DFT results

At the DFT-PBEsol level, NaTl2Bi (Fm-3m, No. 225) shows an average volume per atom of 29.4 Å³ per atom. According to DFT (LDA), NaCl-type SnSb (under biaxial strain of +1% in the (001) plane) has an average volume per atom of 28.1 Å³ per atom. As measured, unstrained SnSb (Fm-3m) has a volume of 28.79 Å³/atom (diffraction). According to DFT-PBEsol, Ni (Fm-3m) has an average volume per atom of 10.4 Å³ per atom. In the lab, it shows a volume of 10.94 Å³/atom (293 K, diffraction). According to MACE-MPA-0 (machine-learned potential), YPtSn2 (P4/mmm, No. 123) has an average volume per atom of 22.3 Å³ per atom. According to SevenNet-0+D3(BJ) (machine-learned potential), ScInGa2O6 (R3, No. 146) (under biaxial strain of +1.5% in the (0001) plane) has an average volume per atom of 11.3 Å³ per atom. At the DFT-PBE level, LiV2O4 spinel (initial space group Fd-3m) shows an average volume per atom of 10.1 Å³ per atom. Experiment gives it a volume of 10.00 Å³/atom (295 K, diffraction). At the DFT (LDA) level, B2 RhAl shows an average volume per atom of 12.9 Å³ per atom. According to DFT-PBE, ordered ZnS0.5Se0.5 (P3m1, No. 156) has an average volume per atom of 21.9 Å³ per atom. At the DFT-r2SCAN level, cubic perovskite BaZrO3 shows an average volume per atom of 14.9 Å³ per atom. When it is measured, the volume is 14.73 Å³/atom (diffraction). At the DFT (LDA) level, PHF2 (P2_12_12_1, No. 19) (at a pressure of 3 GPa) shows an average volume per atom of 9.8 Å³ per atom. According to PET-OMat-S (machine-learned potential), WO2F (P4/mmm, No. 123) has an average volume per atom of 15.5 Å³ per atom. At the PET-OMAD-S (machine-learned potential) level, ZnSnN2 (R3m, No. 160) shows an average volume per atom of 13.5 Å³ per atom. According to MACE-MPA-0+D3(BJ) (machine-learned potential), La2ScAlO6 (I4/m, No. 87) (+2% [100] uniaxial strain) has an average volume per atom of 12.1 Å³ per atom. According to MACE-MPA-0 (machine-learned potential), Sr2TiNbO6 (P4/mmm, No. 123) (+1.6% [001] uniaxial strain) has an average volume per atom of 13.1 Å³ per atom. At the DFT-PBE level, RhCo2 (P-6m2, No. 187) (-2% [0001] uniaxial strain) shows an average volume per atom of 12.1 Å³ per atom. At the PET-OMat-S (machine-learned potential) level, CdCl2 (Pnnm, No. 58) shows an average volume per atom of 26.1 Å³ per atom. When CdCl2 (R-3m) is measured, the volume is 24.94 Å³/atom (diffraction). At the DFT-PBEsol level, ZnHgSeTe (R3m, No. 160) (under biaxial strain of -1.5% in the (10-10) plane) shows an average volume per atom of 28.0 Å³ per atom. According to LAK, W7Nb (P-4m2, No. 115) (+0.8% [100] uniaxial strain) has an average volume per atom of 16.8 Å³ per atom. According to revTPSS, InGaAlAs3 (P3m1, No. 156) has an average volume per atom of 24.7 Å³ per atom. According to Tersoff (force field), GeSi5 (Imm2, No. 44) has an average volume per atom of 20.4 Å³ per atom. According to DFT (LDA), ordered ReSe1.5Te0.5 (P3m1, No. 156) has an average volume per atom of 19.9 Å³ per atom. According to DFT-PBE, PbGe9 (Imm2, No. 44) (-4.5% [100] uniaxial strain) has an average volume per atom of 25.0 Å³ per atom. At the DFT-PBEsol level, Ni4GeSi3 (R3) (+0.5% biaxial strain in the (0001) plane) shows an average volume per atom of 11.6 Å³ per atom. At the PET-OMat-S+D3(BJ) (machine-learned potential) level, TiSi2O6 (C222, No. 21) (under biaxial strain of +2% in the (001) plane) shows an average volume per atom of 16.0 Å³ per atom. At the DFT (LDA) level, Pb2Sn2TeSSe2 (P4/mmm, No. 123) shows an average volume per atom of 27.1 Å³ per atom. According to DFT-PBE, RbCdF3 (Pm-3m, No. 221) has an average volume per atom of 18.3 Å³ per atom. According to DFT-PBE, Ta2N2PCl (Pc) (-2% biaxial strain in the (010) plane) has an average volume per atom of 14.1 Å³ per atom. According to DFT (LDA), Li2PbTeO6 (R3, No. 146) has an average volume per atom of 10.6 Å³ per atom. At the DFT-PBE level, rock-salt ZrN (at a pressure of 6 GPa) shows an average volume per atom of 11.9 Å³ per atom. When ZrN (Fm-3m) at ambient pressure is measured, the volume is 11.99 Å³/atom (diffraction). According to optB86b-vdW, Si3Ge7C2 (Cm) has an average volume per atom of 18.6 Å³ per atom. According to PET-OMat-S (machine-learned potential), Mn (Fm-3m, No. 225) has an average volume per atom of 11.2 Å³ per atom. In the lab, Mn (I-43m) shows a volume of 12.20 Å³/atom (diffraction). At the SevenNet-0+D3(BJ) (machine-learned potential) level, M'-type YTaO4 shows an average volume per atom of 12.4 Å³ per atom. Experiment gives it a volume of 12.21 Å³/atom (diffraction).